crystal  symmetry  functional  atomic volume [Å^3/atom]  experiment
Al1 Ru3 Si2  #164  DFT-PBEsol  12.5  -
ordered AlAs$_{0.5}$Sb$_{0.5}$  #8  DFT-r2SCAN  26.1  -
Hg7 Se2 Te5  #8  MACE-MPA-0+D3(BJ) (machine-learned potential)  33.7  -
ordered GaP$_{0.5}$As$_{0.5}$  #156  PET-OMat-S (machine-learned potential)  22.3  -
Hf1 O8 Ti1 Zr2  #111  DFT-PBEsol  10.7  -
InAlO3  R32  DFT-PBEsol  10.7  -
Ge2Sc2Te5  Cm  PET-MAD-S 1.6 (machine-learned potential)  29.4  -
carbon  #227  DFT (LDA)  5.5  volume 5.67 Å³/atom (293 K, diffraction)
rock-salt LuBi  Fm-3m  DFT-PBEsol  28.8  -
Mg3ZnSe4  Cmmm  DFT-r2SCAN  20.0  -
Li2Sn5  P4/mbm  vdW-DF-cx  23.8  volume 23.56 Å³/atom (diffraction)
Hg4Zn2Se3Te3  Pm  PET-OMAD-S (machine-learned potential)  29.3  -
TaTi3Zn2Si2  Fmm2  AM05  14.5  -
C2 N4 Nb3 Ta3  #8  DFT-PBE  11.8  -
Ga3Al2P5  R3m  PET-OMat-S+D3(BJ) (machine-learned potential)  20.2  -
In2Ga3As5  C2  DFT-PBEsol  24.9  -
As2 Ga3 In3 P1 Sb3  #6  SevenNet-0 (machine-learned potential)  29.3  -
Al1 C5 Si2 Ta3  #8  DFT-PBEsol  10.6  -
Mo1 Pt1 S3 Se1  #6  rVV10  21.1  -
ordered Sr$_{0.5}$Ca$_{0.5}$O  #187  DFT-PBEsol  15.1  -
Al1 Ca1 Cu1 Sb2  #156  DFT-PBEsol  25.4  -
C15 HfNi2  Fd-3m  SevenNet-0 (machine-learned potential)  13.8  volume 13.72 Å³/atom (diffraction)
AgGaSeTe  P3m1  DFT-PBE  23.5  -
Al1 B2 N2 P1  #44  MACE-MPA-0 (machine-learned potential)  9.3  -
Al2 Co1 Cu1  #67  DFT-PBE  12.5  -
Sc2InAlO6  Cm  DFT-PBEsol  12.4  -
WC-type tantalum monocarbide  -  LAK  11.8  TaC (Fm-3m): volume 11.04 Å³/atom (diffraction)
ordered Sn$_{0.5}$Ge$_{0.5}$O$_2$  #14  rigid-ion Morse (force field)  10.6  -
SrCa4S5  R-3m  DFT-PBEsol  23.2  -
HgCdS2  P63mc  Stillinger-Weber (force field)  25.0  -
CdHg5Zn2S4Se4  Amm2  Stillinger-Weber (force field)  25.1  -
Ba2HF3  R3m  DFT-PBEsol  19.6  -